Simulation summary

- cubic CsBr (cesium bromide) in Fm-3m, cell parameters taken from CsCl: HSE theoretical band gap E_g 5.69 eV [experiment: unstrained CsBr (Pm-3m): band gap = 7.3 eV]
- rhombohedral NbMoCo10 in R-3: PW91 density of states within about 0.4 eV of the Fermi energy 1.280 states/eV per atom, spin polarization P close to the Fermi level -29.22 %, highest spin magnetic moment among all atomic sites 1.089 μ_B
- orthorhombic zinc silicon nitride in Pna2_1, +2% biaxial strain parallel to (010): GGA-PBE frequency of the lowest Γ-point optical mode (negative values denote imaginary frequencies) 136.7 cm⁻¹, ⟨ε_∞⟩ 5.228, direction-averaged n(0) 2.286 [experiment: ZnSiN2 (Pna21): refractive index = 2.179 (film, at 676.4 nm, in the basal plane, TE min guided mode, assumed to be n_x)]
- Hf3Nb2O10 in I4/mmm, +2.4% biaxial strain in the (001) plane: r²SCAN (remark: doubtful: two programs disagree under PBEsol) strain energy 22.82 meV per atom
- monoclinic GaVC2 in Cm, +4.5% biaxial strain parallel to (001): HSEsol theoretical band gap E_g 0.68 eV
- trigonal LuY2Ni3Sb3 in P3m1, +2% [11-20] uniaxial strain: PET-MAD-S 1.6+D3(BJ) (machine-learned potential) strain energy 3.450 meV per atom, σ (uniaxial, tension positive) 2.753 GPa
- wurtzite boron phosphide: r²SCAN bulk modulus K 170 GPa [experiment: BP (zinc blende, F-43m): bulk modulus = 173 GPa (elastic measurements)]
- trigonal In3ScAl2N6 in P31m, -2.4% axial strain along [11-20] at fixed cross-section: AM05 theoretical band gap E_g 1.23 eV
- orthorhombic HfTiO2S2 in Cmmm, under 8 GPa: GGA-PBEsol lattice constant a 6.574 angstrom, b 8.519 angstrom, lattice parameter c 3.096 angstrom, mass per unit volume 6.176 g/cm^3, avg. NN distance r_NN 2.119 angstrom, shortest bond length from O to its first coordination sphere 1.966 angstrom
- hexagonal close-packed iridium: GFN1-xTB (tight binding) V/N 15.4 Å³/atom [experiment: Ir (Fm-3m): volume = 14.15 Å³/atom (diffraction)]
- L12 MnZn3 in Pm-3m, no spin: GGA-PBE (remark: doubtful) density of states within about 0.4 eV of the Fermi energy 0.921 states/eV per atom
- spinel cadmium aluminate: GGA-PBE G_VRH 68.22 GPa, Young's modulus E in the Hill approximation 181.0 GPa, C11 225.5 GPa, C12 148.2 GPa, C44 99.77 GPa
- Ag3Au3Sn2 in R3m: GGA-PBEsol mass per unit volume 12.92 g/cm^3, avg. NN distance r_NN 2.864 angstrom, lattice constant a 4.718 angstrom, lattice parameter c 23.04 angstrom, mean first-shell distance at the Au site 3.034 angstrom
- Ba2ZrPbO6 in P4/mmm: r²SCAN theoretical band gap E_g 0.54 eV
- trigonal CoAl2 in P-3m1: GGA-PBE density of states within about 0.2 eV of the Fermi energy 0.585 states/eV per atom, spin polarization P close to the Fermi level -9.75 %, highest spin magnetic moment among all atomic sites 0.644 μ_B
- monoclinic Ni3Cu3Sn2 in Pm, -3% biaxial strain parallel to (001): GGA-PBE theoretical band gap E_g 0.00 eV
- rhombohedral Ag3CuI4 in R-3m: r²SCAN (remark: doubtful: it includes the strain energy of another functional's geometry) formation energy -0.30 eV per atom
- rock-salt aluminum arsenide in Fm-3m: DFT-LDA density of states within about 0.2 eV of the Fermi energy 0.391 states/eV per atom, average electron speed at the Fermi level 7.550 10⁵ m/s
- wurtzite CdSe in P63mc, -0.8% biaxial strain in the (0001) plane: PET-MAD-S 1.6 (machine-learned potential) V/N 28.6 Å³/atom [experiment: unstrained CdSe (P63mc): volume = 28.05 Å³/atom (diffraction)]
- monoclinic ScInO3 in C2/m, cell parameters taken from ScGaO3: RPBE m_e* 0.41 m0
- tetragonal In3SbP2 in I-4m2, -1.5% biaxial strain parallel to (110): GGA-PBE strain along the (110) plane normal 1.583 %
- hexagonal LiFe6In3Sb3 in P-6m2: GGA-PBE magnetic moment 0.98 μ_B/atom
- orthorhombic GeTiO3 in Amm2: GW (G0W0 from PBE) theoretical lowest direct bandgap 4.017 eV
- CoNiAl2 in P2/m, +1.5% biaxial strain in the (010) plane, other dimensions held: WC theoretical band gap E_g 0.00 eV